| Compound | Space group | Case | Method | Remark | Result | expt. |
|---|---|---|---|---|---|---|
| Ta4AlC2As | P-6m2 | - | SCAN | - | average DOS within approximately ±0.2 eV of the Fermi level 0.322 states/eV per atom | - |
| Lu2O3 | Pnma | - | r2SCAN | - | lowest zone-center optical phonon frequency (negative if imaginary) 56.67 cm-1; average high-frequency dielectric constant 4.525; static refractive index n(0) averaged over directions 2.127 | Lu2O3 (C, Ia-3): refractive index 1.927 (at 589 nm); Lu2O3 (Ia-3): electronic permittivity 4 |
| triclinic AlGaNP | P1 | - | PET-MAD-S 1.6 (machine-learned potential) | - | lowest zone-center optical phonon frequency (negative if imaginary) 118.9 cm-1 | - |
| CuSe | Pmmn | - | LDA | without LO-TO splitting | highest-frequency Γ mode without LO–TO splitting 258 cm-1 | CuSe (hexagonal CuSe, P63/mmc): highest zone-centre phonon 262 cm⁻¹ (powder, micro-Raman spectroscopy) |
| orthorhombic La2ZrScGe2 | Immm | at p = 2 GPa | PBEsol | without LO-TO splitting | highest-frequency Γ mode without LO–TO splitting 248 cm-1 | - |
| Mg2Cd4S3Se3 | P3m1 | +2% biaxial strain in the (0001) plane | PBEsol | - | strain energy E_s 5.317 meV atom⁻¹; mean biaxial stress (tension positive) 1.631 GPa | - |
| monoclinic Sc2InAl2GaN6 | Pm | - | PBEsol | - | polycrystalline shear modulus in the Voigt-Reuss-Hill approximation 133.6 GPa; VRH Young's modulus 333.2 GPa; highest Γ-point phonon frequency of the simulation cell 690.0 cm-1; enthalpy of mixing ΔH_mix from the Pm end members Sc2InGa3N6 and Sc2InAl3N6 8.972 meV atom⁻¹; ν (Hill average) 0.247; longitudinal sound speed in the polycrystalline material 8.414 km/s | - |
| KCd2AlS4 | I-42m | - | HSE06 | - | atomic volume 25 Å^3/atom | - |
| Ba3Hf2TiP6 | C2/m | - | HSE06 | - | calculated energy band gap 0.0 eV | - |
| In4P2BiSb | P3m1 | - | HSE06 | - | elastic tensor component C44 19.62 GPa; ν (Hill average) 0.300; longitudinal sound speed in the polycrystalline material 3.761 km/s; isotropic aggregate V_S 2.011 km/s; Debye characteristic temperature from elastic data 213.2 K | - |
| Hf3ZrS8 | Pm | - | r2SCAN+D3(BJ) | - | average nearest-neighbor distance around Hf (CN = 6) 2.542 Å; average nearest-neighbor distance around Zr (CN = 6) 2.559 Å | - |
| trigonal TaNb3VN5 | P3m1 | - | PBEsol | - | incompressibility 342 GPa | - |
| Hg4S2SeTe | I-4 | - | LDA | - | elastic tensor component C44 22.95 GPa; ν (Hill average) 0.381; longitudinal sound speed in the polycrystalline material 3.113 km/s; isotropic aggregate V_S 1.367 km/s; Debye characteristic temperature from elastic data 151.9 K | - |
| monoclinic Ba2CaPbS4 | P2/m | - | RS-DDH | - | calculated minimum vertical band gap 3.436 eV | - |
| orthorhombic Ag2ScF5 | Immm | using the Ag2AlF5 cell parameters | PBEsol | - | calculated minimum vertical band gap 1.393 eV | - |
| orthorhombic CdZn4S4Se | Imm2 | - | PET-OMat-S (machine-learned potential) | - | ΔE_f -0.8 eV/atom | - |
| O1-NiO2 | P-3m1 | - | optPBE-vdW | - | calculated minimum vertical band gap 1.021 eV | - |
| tetragonal PdCo8 | I4/mmm | +3% biaxial strain in (001), no Poisson relaxation | PBEsol | without LO-TO splitting | highest-frequency Γ mode without LO–TO splitting 251 cm-1 | - |
| monoclinic Ca2SnGeTe4 | P2/m | - | B3LYP | - | Debye characteristic temperature from elastic data 231.6 K | - |
| orthorhombic MgVO3 | Cmcm | - | PET-OMat-S (machine-learned potential) | - | lowest zone-center optical phonon frequency (negative if imaginary) 88.84 cm-1 | - |
| ilmenite-type MgSnO3 | R-3 | - | LDA | - | calculated minimum vertical band gap 3.092 eV | - |
| orthorhombic La2Ir2Ni | Immm | - | rev-vdW-DF2 | - | average DOS within approximately ±0.2 eV of the Fermi level 0.516 states/eV per atom | - |
| tetragonal Si4C3Ge | I-42m | - | PBEsol+D3 | doubtful: the gap is so narrow that the bands may be crossed or inverted | calculated minimum vertical band gap 0.067 eV | - |
| tetragonal FeCo2Ga3 | P4/mmm | - | PBEsol | without LO-TO splitting | highest-frequency Γ mode without LO–TO splitting 282 cm-1 | - |
| trigonal NiCuPb2 | P-3m1 | using the NiCuSb2 cell parameters | LDA | - | lowest zone-center optical phonon frequency (negative if imaginary) 99.95 cm-1 | - |
| TiSiO4 | Cmmm | - | PBEsol | - | ΔE_f -2.9 eV/atom | - |
| cubic K2BiIO6 | Fm-3m | - | LDA | - | atomic volume 15 Å^3/atom | - |
| trigonal AlSiS3 | P-31m | - | LDA | - | elastic tensor component C33 30.93 GPa; elastic tensor component C44 3.95 GPa; ν (Hill average) 0.271 | - |
| orthorhombic BaSrMn2Sn2Sb2 | Amm2 | - | PBEsol+DMFT | - | largest long-lived d-shell local moment in the paramagnetic state 3.678 μ_B; max. instantaneous d moment 3.780 μ_B | - |
| rhombohedral ordered Mg0.5Cd0.5O | R-3m | - | PBEsol | - | ΔE_f -1.9 eV/atom | - |
| rhombohedral ordered In0.5Ga0.5N | R-3m | at p = 6 GPa | LAK | - | atomic volume 11 Å^3/atom | - |
| tetragonal Mg4Zn3O7 | I4/mmm | (001) biaxial strain, ε = -1.5% | r2SCAN | - | strain along the (001) plane normal 1.380 % | - |